DFT results

compound; symmetry; case; theory; remark; result; lab value
Ti4Al3Ag; I4/mmm; -; GGA-PBEsol; -; volume 15.9 Å³/atom; -
Mn2Fe7; P-31m; -; r²SCAN; "not the ground state; doubtful"; energy of formation 0.69 eV/atom; -
RhTaO4; I41md; -; GGA-PBEsol; without LO-TO splitting; top optical phonon 827 cm-1; -
ScInN2; R3m; -; GGA-PBEsol; -; mean electron mass 0.20 m_e; -
Ca2Zn2Al; Immm; -; HSE; -; elastic Debye temperature 359.9 K; -
Mg2Zn3O5; R3m; -; GGA-PBEsol; -; mean electron mass 0.22 m_e; -
Al2S2Se; I41md; -; HSE; -; volume 24.7 Å³/atom; -
CsTlCu2Br4; I222; -; r2SCAN+SOC; -; volume 34.8 Å³/atom; -
hexagonal InGaO3; P63/mmc; -; SCAN+rVV10; -; volume 11.5 Å³/atom; volume 11.42 Å³/atom (diffraction)
TiVRuC; P-3m1; -; r2SCAN+SOC; -; density of states within about 0.2 eV of the Fermi level 0.660 states/eV per atom; -
GaAlN2; R-3m; +2.25% uniaxial strain along [0001]; r²SCAN; -; mean transverse strain -0.216 %; -
Ba2SrRuO6; R-3; -; HSE; not the ground state; net moment 0.20 μB/atom; -
Mg3ZnS4; R-3m; -; LDA; -; calculated smallest direct gap 1.924 eV; -
Zn4SSe2Te; R3m; -; HSE; -; "calculated smallest direct gap 1.342 eV; hole mass (harmonic mean over directions) 0.311 m_e"; -
ScInGa2N4; P3m1; at 3 GPa; HSE; -; calculated smallest direct gap 2.294 eV; -
rutile magnesium fluoride; P42/mnm; started as rutile; evGW0@r2SCAN; -; calculated band gap 12.38 eV; band gap 12.2 eV